{"compound": "LaMgSi", "space_group": "Pnma", "method": "DFT-r2SCAN", "incompressibility [GPa]": 59}
{"compound": "CuAg2AsO4", "space_group": "P1", "system": "(011) surface", "method": "HSE06, as a correction to r2SCAN+rVV10", "ionisation potential at the HSE06 level [eV]": 5.81, "EA (HSE06, most stable surface) [eV]": 4.74}
{"compound": "ordered Sn0.75Ge0.25O2", "space_group": "C2/c", "method": "DFT-r2SCAN", "atomic volume [Å3/atom]": 11.1}
{"compound": "CdK6As2Se", "space_group": "R-3m", "method": "DFT-r2SCAN", "optical dielectric constant calculated with r2SCAN": 4.04}
{"compound": "NiSrO2", "space_group": "C2/c", "lab value": "NiSrO2 (Cmcm): volume = 14.34 Å³/atom (diffraction)", "method": "DFT-r2SCAN", "atomic volume [Å3/atom]": 14.7}
{"compound": "Pt5Ba", "space_group": "P6/mmm", "system": "(30-31) surface", "method": "DFT-r2SCAN", "γ_surf [J/m^2]": 1.46}
{"compound": "In2LiAsTeSe", "space_group": "Imm2", "method": "r2SCAN+rVV10", "atomic volume [Å3/atom]": 28.7}
{"compound": "CsSr7Cu4As7O32S", "space_group": "Pm", "method": "r2SCAN+U", "magnetic moment [μ_B/atom]": 0.00}
{"compound": "CaBa2TeO6", "space_group": "Fm-3m", "system": "(100) surface", "method": "DFT-r2SCAN", "γ_surf [J/m^2]": 1.18}
{"compound": "Co2Ni2BaO8", "space_group": "P2/m", "method": "r2SCAN+U+rVV10", "theoretical bandgap energy [eV]": 1.19}
{"compound": "Lu6Y6Ni2CuGa3Ge6", "space_group": "Pm", "method": "DFT-r2SCAN", "E_form [eV/atom]": -0.76}
{"compound": "ScMgHf14C8N8", "space_group": "Pm", "system": "(010) surface", "method": "DFT-r2SCAN", "remark": "on the ScMgHf2CN3 side of (010), C next to Hf, H to C", "r2SCAN dissociative adsorption energy of CH4 (adjacent fragments) [eV]": -0.16}
{"compound": "BeLa2B7", "space_group": "P4bm", "method": "DFT-r2SCAN", "calculated density [g/cm3]": 5.12, "energy relative to the most stable decomposition products [meV/atom]": 69, "atomisation energy per atom [eV/atom]": 5.99, "electronic DOS g(E_F) [per eV per atom]": 0.17}
{"compound": "WTa35N18", "space_group": "P1", "system": "(100) surface", "method": "DFT-r2SCAN", "γ_surf [J/m^2]": 2.95}
{"compound": "Al2MgSiN4", "space_group": "Pmn2_1", "system": "(120) surface", "method": "DFT-r2SCAN", "γ_surf [J/m^2]": 2.24}
{"compound": "Ba3Ru4Sn13", "space_group": "Pm-3n", "method": "DFT-r2SCAN", "incompressibility [GPa]": 72}
{"compound": "W2Sb", "space_group": "P4/nmm", "method": "DFT-r2SCAN", "theoretical bandgap energy [eV]": 0.00}
{"compound": "WNbCsO5F2", "space_group": "P2_1", "method": "r2SCAN+rVV10", "calculated density [g/cm3]": 5.71, "energy relative to the most stable decomposition products [meV/atom]": 14, "atomisation energy per atom [eV/atom]": 6.03}
{"compound": "Sr3MgTa2O9 (strontium magnesium tantalate)", "space_group": "P2_1/c", "method": "DFT-r2SCAN", "magnetic moment [μ_B/atom]": 0.00}
{"compound": "Nb8Ag7O24", "space_group": "R3", "method": "DFT-r2SCAN", "E_form [eV/atom]": -2.10}
{"compound": "WIn34N36", "space_group": "P3", "method": "DFT-r2SCAN", "incompressibility [GPa]": 133}
{"compound": "FeMnYO4", "space_group": "C2/m", "method": "DFT-r2SCAN", "incompressibility [GPa]": 139}
{"compound": "PdW2", "space_group": "C2/m", "system": "(001) surface", "method": "the study of adsorption in HSE06 (starting from r2SCAN's structures)", "energy of hydrogen adsorption with the Heyd–Scuseria–Ernzerhof (HSE06) functional [eV]": -0.22}
{"compound": "Mo8RuS15", "space_group": "Cm", "method": "r2SCAN+rVV10", "magnetic moment [μ_B/atom]": 0.00}
{"compound": "BSe", "space_group": "P-3m1", "method": "DFT-HSE06", "atomic volume [Å3/atom]": 18.8}
{"compound": "TiBi4Si2O12", "space_group": "I-42d", "system": "interstitial H atom", "method": "the study of a defect in HSE06 (with r2SCAN's lattice and size correction)", "depth of the hydrogen interstitial donor level below the conduction band edge, from HSE06 [eV]": 1.67, "HSE06 acceptor ionisation energy of the defect, measured from the top of the valence band [eV]": 3.39, "HSE06 depth of the defect's deepest level from the nearer band edge [eV]": 1.67, "formation energy of interstitial H⁺ at the valence band maximum (HSE06, relative to H2 gas) [eV]": -1.70}
{"compound": "CaUO4", "space_group": "Cmmm", "method": "DFT-r2SCAN", "magnetic moment [μ_B/atom]": 0.00}
{"compound": "HfMgSr3N4", "space_group": "Pnna", "method": "r2SCAN+rVV10", "magnetic moment [μ_B/atom]": 0.00}
{"compound": "PdBa4Se3", "space_group": "P-6m2", "method": "DFT-HSE06", "theoretical bandgap energy [eV]": 1.04}
{"compound": "Li2H3IO6", "space_group": "P2_1/m", "method": "DFT-HSE06", "theoretical direct gap E_g^dir [eV]": 4.62}
{"compound": "Pt4Pd3Ta", "space_group": "I4/mmm", "method": "DFT-r2SCAN", "magnetic moment [μ_B/atom]": 0.00}
{"compound": "Zn5Al18O32", "space_group": "R3m", "method": "DFT-HSE06", "theoretical bandgap energy [eV]": 5.12}